Simulation summary

a hybrid's calculation of manganese's light (HSE06 ΔSCF on r²SCAN+U's structure, scaled to measurement) gives In2TiO5 (C2/m) an energy of Mn⁴⁺'s ²E line of 1.83 eV.